We ran DFT-PBEsol on Sn5SSe2Te2 (Cm) and found that its volume per atom is 27.5 Å^3/atom.

We ran PET-OMAD-S (machine-learned potential) on TaTiRe2 (P2/m, No. 10) (biaxial ε_∥ = -1.5%, (001) plane) and found that its volume per atom is 15.2 Å^3/atom.

When MgPb2S2Se (Immm, No. 71) is calculated with revPBE, the volume per atom is 25.5 Å^3/atom.

When 4H hexagonal Ag is calculated with DFT (LDA), the volume per atom is 16.0 Å^3/atom. When Ag (P63/mmc) is measured, the volume is 18.04 Å³/atom (diffraction).

When Na3AlSiSe (Ima2, No. 46) is calculated with DFT-PBEsol, the volume per atom is 24.5 Å^3/atom.

When TaMoN2 (P-6m2, No. 187) is calculated with RPBE, the volume per atom is 10.6 Å^3/atom.

We ran Stillinger-Weber (force field) on CdZn5S6 (P3m1, No. 156) and found that its volume per atom is 20.6 Å^3/atom.

We ran DFT-PBE on zinc-blende GaP (F-43m) and found that its volume per atom is 20.9 Å^3/atom. Experimentally, it has a volume of 20.24 Å³/atom (diffraction).

When ScGa5N6 (P3m1, No. 156) is calculated with DFT-PBE, the volume per atom is 12.3 Å^3/atom.

When Fe5CoNi4 (P2/m, No. 10) (biaxial ε_∥ = -0.5%, (001) plane) is calculated with DFT-PBEsol, the volume per atom is 10.7 Å^3/atom.

When PtCu (P4/mmm) (at 3 GPa) is calculated with PET-OMat-S (machine-learned potential), the volume per atom is 13.6 Å^3/atom.

We ran PBE+D3(BJ) on In2PAs (P3m1) and found that its volume per atom is 26.9 Å^3/atom.